Task: estimate the RPBE result for ScLiS2 [R-3m, No. 166].
Answer: calculated band gap 1.50 eV

Task: estimate the GW (G₀W₀@PBE) result for PdRb2C2 [P-3m1, No. 164].
Answer: calculated band gap 2.12 eV
In the lab, it shows an optical gap of 2.77 eV (at the absorption edge's inflection point, at an unstated temperature, by diffuse reflectance, on a powder).

Task: estimate the PBE+D3(BJ) result for In2SbBi [R3m] (+0.8% biaxial strain in the (0001) plane).
Answer: calculated band gap 0.00 eV

Task: estimate the HSE06@PBE result for Sr2HfZrO6 [Pmna].
Answer: calculated band gap 5.64 eV